Computed values

rhombohedral GaNaO2 (space group No. 166) was studied in optB88-vdW (remark: doubtful), where its directionally averaged hole effective mass (harmonic mean) equals 1.313 m₀.

Within r²SCAN, monoclinic MoNO5 (space group No. 15) (at a pressure of 4 GPa) is found to have a cell parameter a of 7.100 Å, a unit-cell edge length b of 6.550 Å, a c lattice constant of 7.179 Å, a calculated density of 4.436 g/cm³, an average distance from each atom to its closest neighbor of 1.512 Å and an avg. NN distance at the N site (4 neighbors) of 1.372 Å.

cubic Cs2SeI6 (space group No. 225) was studied in r²SCAN, where its formation energy per atom equals -1.00 eV per atom.

Within SCAN, RbIrBiO6 (space group P312) is found to have a N(E) within ~0.2 eV of E_F of 0.806 states/eV per atom and a maximum atom-resolved spin moment of 0.000 Bohr magnetons.

Au2MnGeSe4 (space group I-42m) was studied in r²SCAN, where its total magnetic moment per atom equals 0.62 μB/atom.

tetragonal PtGdPO (space group No. 129) was studied in PBEsol+SOC, where its total magnetic moment per atom equals 1.72 μB/atom.

orthorhombic ScLaO3 (space group No. 74) was studied in TPSS (remark: doubtful: it includes the strain energy of another functional's geometry), where its formation energy per atom equals -3.59 eV per atom.

BaZnO2 (space group P4/nmm) was studied in SevenNet-l3i5 (machine-learned potential), where its V/N equals 15.8 A^3/atom. In the lab, BaZnO2 (P3121) shows a volume of 16.84 Å³/atom (diffraction).

Within rMS-RPBEl, monoclinic WP4 (space group No. 15) is found to have a computed band-gap energy of 0.00 eV.

monoclinic V2LaO6 (space group No. 12) ((010)-plane biaxial strain: +1.5%) was studied in PET-OMat-S (machine-learned potential), where its V/N equals 16.8 A^3/atom.

Within PET-OMat-S (machine-learned potential), Ir2Co2RhAl5 (space group C2/m) is found to have a frequency of the lowest Γ-point optical mode (negative values denote imaginary frequencies) of 133.5 cm⁻¹.

SrPdIn (space group P-62m) was studied in PET-OMat-S (machine-learned potential), where its V/N equals 25.5 A^3/atom.

Within rSCAN, CH3Cl3Sn (space group Pnma) is found to have a computed direct band gap of 4.447 eV.

trigonal TlSrO6I (space group No. 149) was studied in r²SCAN (remark: doubtful), where its directionally averaged hole effective mass (harmonic mean) equals 5.712 m₀.

PbSn2HgS4 (space group Cmmm) was studied in HSE (remark: doubtful: it includes the strain energy of another functional's geometry), where its formation energy per atom equals -0.29 eV per atom.

Within GGA-PBEsol, tetragonal In9LaCa2 (space group No. 139) (ordered, space group I4/mmm, 67% unlike pairs) is found to have a bulk modulus B_0 of 49 GPa.